Computed values

r²SCAN run on NbBa2As3 (Pnma), no spin finished: volume per atom = 32.1 Å^3/atom
r²SCAN run on BN (P6_3mc) finished: formation energy per atom = -1.32 eV per atom; vs experimental value: BN (phase not stated): formation enthalpy -252 kJ/mol (298 K)
r²SCAN run on NiFe3 (Fm-3m) finished: density ρ = 8.10 g/cm^3, energy above the lowest-energy combination of other phases = 27 meV/atom, E_coh = 4.70 eV per atom, DOS at the Fermi level = 0.69 per eV per atom
PBEsol+DMFT at 600 K with a fixed double counting, paramagnetic run on Fe3VScLu (R3m), double counting: fixed, bands: pbesol, kelvin: 600 finished: DMFT gap in the paramagnetic phase = 0.0 eV, correlation-induced mass enhancement calculated with DMFT = 2.11, linear specific-heat coefficient γ (DMFT, per f.u.) = 64.1 mJ/(mol K²), largest dynamically screened local magnetic moment along a single axis in the paramagnetic phase (DMFT) = 0.94 μ_B, maximum root-mean-square z component of the instantaneous local moment in DMFT = 2.03 μ_B
r2SCAN+rVV10 run on La2ZnNiS6 (P1) finished: site magnetic moment (max.) = 1.11 μ_B, magnetization = 0.01 T, absolute DOS spin polarization at EF = 20 %
r²SCAN run on SnMnIr2 (I-4m2) finished: magnetic moment = 0.00 Bohr magnetons per atom
r²SCAN run on CsCl-type AuCs (Pm-3m) finished: volume per atom = 39.0 Å^3/atom; vs experimental value: volume 38.60 Å³/atom (293 K, diffraction)
r²SCAN run on Os2Zn2O7 (I4_122) finished: magnetic moment = 0.00 Bohr magnetons per atom
optB86b-vdW run on Ga2CdTe4 (R-3m) finished: magnetic moment = 0.00 Bohr magnetons per atom
r²SCAN run on CoFeNbMg3 (F-43m), (100) slab finished: surface energy σ = 1.44 J m⁻²
r²SCAN run on SnAlMn4Ge (P4/nmm) finished: energy above the lowest-energy combination of other phases = 65 meV/atom, DOS at the Fermi level = 0.47 per eV per atom
r²SCAN run on Ta4H3 (I-43d) finished: volume per atom = 11.3 Å^3/atom
r²SCAN run on ZrWC2 (R-3m), (10-14) surface finished: surface energy σ = 1.45 J m⁻²
r2SCAN+rVV10 run on NiZnSb2S5 (P2_1/c) finished: calculated smallest direct band-gap energy Eg,dir = 0.41 eV
r²SCAN run on CaCoCH (P4_2/mmc) finished: volume per atom = 11.6 Å^3/atom
r²SCAN run on Li16CuTi5Nb2Si8O41 (P1) finished: site magnetic moment (max.) = 0.61 μ_B, magnetization = 0.00 T, energy by which FM order is favored over the best competing order = -37 meV per magnetic atom
r2SCAN+rVV10 run on BiZn2Au (P2_1/m) finished: formation energy per atom = -0.12 eV per atom
r²SCAN run on Cu5RuO4 (C2/c) finished: site magnetic moment (max.) = 0.76 μ_B, magnetization = 0.00 T, absolute DOS spin polarization at EF = 0.00 %, energy by which FM order is favored over the best competing order = -32 meV per magnetic atom
r2SCAN+rVV10 run on MnGeTe2 (Pmn2_1) finished: magnetic moment = 0.00 Bohr magnetons per atom
r²SCAN run on TaMnBaN3 (P2_1/c) finished: site magnetic moment (max.) = 3.70 μ_B, magnetization = 0.00 T, energy by which FM order is favored over the best competing order = -102 meV per magnetic atom
r²SCAN run on VTiCa2N4 (P2_1/m) finished: B0 = 136 GPa
r²SCAN run on SnGeAs2 (I-42d) finished: formation energy per atom = 0.16 eV per atom
r²SCAN run on BiLi5O (P4/nmm) finished: calculated energy band gap = 0.00 eV
r²SCAN run on Mn2Te3 (P-31c) finished: density ρ = 6.13 g/cm^3, energy above the lowest-energy combination of other phases = 29 meV/atom, E_coh = 3.11 eV per atom, DOS at the Fermi level = 0.34 per eV per atom